Calculated properties

r2SCAN meta-GGA predicts that the Nb5N6 (11-20) surface (No. 193) has a surface energy of 2.25 J/m2.
r2SCAN meta-GGA gives Ag2IrO4 (No. 10) a net moment of 0.12 μB/atom.
band alignment in G0W0 (on r²SCAN's bands) predicts that the (102) surface of MgCdZn2Se4 (I-4) has an ionisation energy by G0W0 at the most stable face of 7.12 eV and an electron affinity by G0W0 of 4.22 eV.
a hybrid's calculation of manganese's light (HSE06 ΔSCF on r²SCAN+U's structure, scaled to measurement) gives MgInGaS4 (I-4) an energy of Mn²⁺'s emission of 2.031 eV.
r²SCAN+rVV10 gives La3Pt8Ga3 (No. 12) a net moment of 0.00 μB/atom.
RPBE predicts that the Ti5NbC3 (100) surface (No. 12) has an adsorption energy of H by RPBE of -1.22 eV, an adsorption energy of N by RPBE of -2.24 eV and an adsorption energy of H less that of N by RPBE of 1.018 eV.
r2SCAN meta-GGA gives TiNb2C3 (No. 12) a shear modulus of 212 GPa and a Young's modulus of 514 GPa.
the study of doping limits (r²SCAN, against HSE06's band edges) predicts that CuCdAlTe3 (No. 8) has a n-type doping limit below the conduction-band bottom of 0.688 eV and a p-type doping limit above the valence-band top of -0.06 eV.
r²SCAN+rVV10 predicts that CsErZnTe3 (Cmcm) (remark: 4f levels left out) has a calculated band gap of 1.71 eV. Experimentally, CsErZnTe3 (Cmcm) has a band gap of 2.12 eV (orthorhombic, approximate).
ab initio molecular dynamics (r²SCAN+rVV10, at a learned potential's melting point) predicts that LaTiSb3 (Pbcm) (temperature: melting, phases: both) has a volume of the crystal at the calculated melting point, by ab initio dynamics of 28.01 Å³ per atom.
DFT (PBEsol) predicts that Ti3IrN (Imma) has an energy of formation of -1.24 eV/atom.
band alignment in G0W0 (on r²SCAN's bands) gives the Mg2HgS3 (010) surface (No. 43) an ionisation energy by G0W0 of 7.56 eV and an electron affinity by G0W0 of 4.26 eV.